{"compound": "Si5C2Ge3", "space_group": "I-4m2, #119", "system": "+2% biaxial strain in the (001) plane", "method": "GGA-PBEsol", "density of states N(E) averaged over approximately EF ± 0.2 eV [states/eV per atom]": 0.113}
{"compound": "Hf2Mo2CN3", "space_group": "P-6m2, #187", "system": "+1.5% uniaxial strain along [11-20]", "method": "GGA-PBEsol", "density of states N(E) averaged over approximately EF ± 0.2 eV [states/eV per atom]": 0.496, "strain-induced change in total energy [meV/atom]": 2.843, "longitudinal stress in uniaxial tension (+) or compression (−) [GPa]": 5.503}
{"compound": "Mg2SnGeO6", "space_group": "R3, #146", "system": "-2% biaxial strain in the (11-20) plane", "method": "GGA-PBE", "electron effective mass [m_0]": 0.32}
{"compound": "SnReSeTe3", "space_group": "P3m1, #156", "method": "r2SCAN+rVV10", "density of states N(E) averaged over approximately EF ± 0.2 eV [states/eV per atom]": 0.614}
{"compound": "InAlO3", "space_group": "Cm, #8", "method": "MACE-MPA-0 (machine-learned potential)", "lowest zone-center optical phonon frequency (negative if imaginary) [cm-1]": 75.23}
{"compound": "PtCoGe2", "space_group": "Pmc21, #26", "method": "GGA-PBE", "calculated band gap Eg [eV]": 0.00}
{"compound": "RbCs3BrICl2", "space_group": "P4/mmm", "method": "DFT-LDA", "mean atomic volume [Å³ per atom]": 40.9}
{"compound": "grattarolaite (Fe3PO7)", "method": "GGA-PBE", "remark": "not the ground state", "mean atomic volume [Å³ per atom]": 12.3, "measured": "volume = 11.54 Å³/atom (diffraction)"}
{"compound": "Sb2O3", "space_group": "Fdd2, #43", "method": "PET-MAD-S 1.6+D3(BJ) (machine-learned potential)", "mean atomic volume [Å³ per atom]": 19.7, "measured": "Sb2O3 (Fd-3m): volume = 17.17 Å³/atom (diffraction)"}
{"compound": "spinel ZnIn2O4", "space_group": "Fd-3m, #227", "system": "+2% uniaxial strain along [111]", "method": "HSE06@PBE", "calculated band gap Eg [eV]": 2.54}
{"compound": "Al3Si6N11", "space_group": "P4bm", "method": "GGA-PBEsol", "remark": "doubtful", "electron effective mass [m_0]": 0.38}
{"compound": "4H-Cu", "space_group": "P63/mmc", "method": "PW91", "density of states N(E) averaged over approximately EF ± 0.2 eV [states/eV per atom]": 0.316}
{"compound": "Fe2AsI", "system": "ultrathin sheet", "method": "PW91", "magnetic moment per atom [Bohr magnetons per atom]": 1.20}
{"compound": "GeSc2Se2Te2", "space_group": "R3m, #160", "method": "rVV10", "unit cell dimension a [angstrom]": 3.991, "lattice parameter c [angstrom]": 41.42, "theoretical density [g/cm³]": 5.020, "mean NN distance [angstrom]": 2.775, "shortest Ge nearest-neighbour distance [angstrom]": 2.777, "longest Ge–X distance (X = first-shell neighbor) [angstrom]": 2.777}
{"compound": "KNbH3", "space_group": "Pm-3m", "method": "HSE06 hybrid DFT", "calculated band gap Eg [eV]": 0.00}
{"compound": "ScBN2", "space_group": "Cm", "method": "PBEsol0", "calculated band gap Eg [eV]": 2.29}